DFT results

Ca2Ta2O7 (P-1) was studied in PBEsol, where its calculated band gap equals 4.18 eV.

Within MGGAC, HfSr₂S₄ (Pbam) (+1% uniaxial strain along [010], other dimensions held) is found to have a calculated band gap of 2.21 eV.

AuAg₂Pt (P4/mmm) was studied in HSE06, where its calculated band gap equals 0.00 eV.

Within M06-SX, Li2GeSTe2 (P3m1) is found to have a calculated band gap of 0.00 eV.

Within evGW0@PBEsol, Cs₃SbTe₃ (R3m) is found to have a calculated band gap of 2.43 eV.

Al₂Nb₃ (P4/mbm) was studied in HISS, where its calculated band gap equals 0.00 eV.

Within TASK, CaV2PdO8 (P-3) (on the lattice of BaV2PdO8) is found to have a calculated band gap of 2.23 eV.

Within HSE06, Mo₄SSe₅Te₂ (Pm) is found to have a calculated band gap of 1.09 eV.

Nb₃Ta (P2/m) was studied in PBEsol, where its calculated band gap equals 0.00 eV.

SnSi2 (Imma) (-1.5% biaxial strain in the (001) plane) was studied in HSE06, where its calculated band gap equals 0.00 eV.

CuNiIr (P3m1) (on the lattice of CoNiCu) was studied in PBEsol+SOC, where its calculated band gap equals 0.00 eV.

Within B1WC, NbPtGa (F-43m) is found to have a calculated band gap of 1.25 eV.

Within sX-LDA, antifluorite Mg₂Si (+2% biaxial strain in the (111) plane) (remark: doubtful: the gap is so narrow that the bands may be crossed or inverted) is found to have a calculated band gap of 0.12 eV. When unstrained Mg2Si (Fm-3m) is measured, the band gap is 0.77 eV (extrapolated to 0 K).

Within HSE06, ScNaSeTe (R3m) is found to have a calculated band gap of 1.54 eV.

Sc2SiGeO7 (Cm) (-0.75% biaxial strain in the (001) plane) was studied in r2SCAN+D3(BJ)-ATM, where its calculated band gap equals 5.07 eV.

Within HISS, Ga₂IrSc (Cmcm) (at 6 GPa) is found to have a calculated band gap of 0.00 eV.